wurtzite InP | PET-OMAD-S (machine-learned potential) | shear modulus (Hill average) 29.91 GPa | Young's modulus (Hill average) 77.56 GPa | elastic constant C11 106.1 GPa | elastic constant C12 48.19 GPa | elastic constant C13 36.11 GPa | elastic constant C33 119.3 GPa [experimental value: InP (F-43m): shear modulus = 33 GPa, Young's modulus = 89 GPa]
SnTi2WS8 (C2/m) | DFT-PBEsol | volume 20 Å³ per atom
Mo2N (R-3m), (0001) biaxial strain, ε = -1.5% | DFT-PBE | density of states within about 0.2 eV of the Fermi level 0.564 states/eV per atom | mean Fermi velocity 4.030 10⁵ m/s | energy relative to the unstrained cell 9.180 meV/atom | mean in-plane stress, positive in tension -8.185 GPa
RbCs5I6 (P-3m1) | HSE06@PBE | computed smallest direct gap 4.903 eV
A15 AlMo3 (Pm-3n) | DFT-PBE | density of states within about 0.2 eV of the Fermi level 0.445 states/eV per atom
cubic TiBaO3, (111) biaxial strain, ε = -1% | DFT-PBE (remark: doubtful) | hole mass (harmonic mean over directions) 1.145 m_e
Pb2SeTe (R-3m), (0001) biaxial strain, ε = +1% | DFT-PBEsol | strain normal to the (0001) plane -1.121 %
ScGaO3 (R3c), at 5 GPa | DFT-PBE | lattice constant a 5.179 Å | lattice constant c 13.75 Å | density 5.077 g/cm³ | mean distance to the nearest neighbour 1.961 Å | shortest distance from Sc to its first shell of neighbours 2.056 Å | longest distance from Sc to its first shell of neighbours 2.172 Å
Al2InPAs2 (I-4m2), at 1 GPa | HSE06@PBE | computed smallest direct gap 2.049 eV
ZrHfSi2O8 (I-4m2), (001) biaxial strain, ε = +3% | MACE-MPA-0 (machine-learned potential) (remark: without LO-TO splitting) | highest zone-center phonon frequency 934 cm⁻¹ [experimental value: unstrained ZrHfSi2O8 (alloy, I41/amd): highest zone-centre phonon = 1014 cm⁻¹ (Raman spectroscopy)]
HfSiC2 (P-4m2) | DFT-PBE | shear modulus (Hill average) 43.49 GPa | Young's modulus (Hill average) 120.0 GPa | elastic constant C11 310.4 GPa | elastic constant C12 58.85 GPa | elastic constant C13 122.8 GPa | elastic constant C33 274.4 GPa
MoWSe6 (P4/mmm) | DFT-HSE06 | computed band gap 0.0 eV